DFT results

HSE06@PBE gives monoclinic ZrO2(0 1 0) surface (P21/c, No. 14) (7.9 Å film) an electron affinity (EA) of 1.35 eV. As measured, ZrO2 (phase not stated) has an electron affinity of 2.4 eV.
HSE06@PBE gives the (10-10) surface of wurtzite GaN (P63mc) (13.9 Å film) an electron affinity (EA) of 3.87 eV. In the lab, the (10-10) surface of GaN (P63mc) shows an electron affinity of 4.06 eV ((10-10) face, scanning tunnelling spectroscopy in vacuum).